First-principles data

Q: What does r2SCAN+U give for Mn₃(AsO₄)₂ (C2/m, no. 12)?
A: The volume is 12 A^3/atom.
In the lab, Mn3(AsO4)2 (P21/c) shows a volume of 13.09 Å³/atom (296 K, diffraction).

Q: What does r2SCAN give for CaBe(CO₃)₂ (C2, no. 5)?
A: The volume is 13 A^3/atom.

Task: estimate the r2SCAN result for Na₄Cu₂S₃ (C2/m, no. 12).
Answer: volume 23 A^3/atom

Q: What does PBE give for ScCoAs (Pnma, no. 62)?
A: The volume is 15 A^3/atom.

Task: estimate the r2SCAN result for LiLa₂Sb₄ (P4̄m2, no. 115).
Answer: volume 29 A^3/atom

Q: What does PBE give for TbMn2Si2 (I4/mmm)?
A: The volume is 16 A^3/atom.

Task: estimate the r2SCAN result for Ce₃Ga₂B₁₂ (I4/mmm, no. 139).
Answer: volume 12 A^3/atom

Q: What does r2SCAN give for TaVGeC (P3̄m1, no. 164)?
A: The volume is 13 A^3/atom.

Task: estimate the r2SCAN result for ordered Na₀.₈₇₅Li₀.₁₂₅ (P6̄m2, no. 187).
Answer: volume 36 A^3/atom

Task: estimate the PBE result for RbCaU₂S₄ (R3̄m, no. 166).
Answer: volume 25 A^3/atom

Q: What does r2SCAN give for U₂Os₄Ir₂B (I4/mmm, no. 139)?
A: The volume is 15 A^3/atom.

Task: estimate the r2SCAN result for MgHfFe₃Ge (P3̄m1, no. 164).
Answer: volume 15 A^3/atom

Task: estimate the r2SCAN result for PbOs₂O₆ (P3̄1m, no. 162).
Answer: volume 14 A^3/atom

Task: estimate the r2SCAN+U result for triclinic NaCrF₃.
Answer: volume 13 A^3/atom

Task: estimate the r2SCAN result for RbMgHfF7 (Cmcm).
Answer: volume 14 A^3/atom

Q: What does r2SCAN+D4 give for ZrCl₃ (C2/m, no. 12)?
A: The volume is 26 A^3/atom.

Q: What does r2SCAN+U+rVV10 give for RbMnBr3 (Pm-3m)?
A: The volume is 30 A^3/atom.
When RbMnBr3 (P63/mmc) is measured, the volume is 31.55 Å³/atom (diffraction).

Task: estimate the r2SCAN result for ThGeSe (I4/mmm).
Answer: volume 24 A^3/atom

Q: What does r2SCAN+U give for Sr3Fe2TeO9 (P-3m1)?
A: The volume is 12 A^3/atom.

Task: estimate the r2SCAN+U result for NiCrF6 (Fm-3m).
Answer: volume 14 A^3/atom

Task: estimate the PBE result for Ca₂ScRh₃ (R3̄m, no. 166).
Answer: volume 20 A^3/atom

Task: estimate the r2SCAN+rVV10 result for MnBr2 (P-3m1).
Answer: volume 26 A^3/atom

Task: estimate the PBE result for Heusler LiRhGa₂.
Answer: volume 14 A^3/atom
In the lab, it shows a volume of 13.55 Å³/atom (diffraction).

Task: estimate the r2SCAN result for LuMg₂TaO₆ (R3, no. 146).
Answer: volume 11 A^3/atom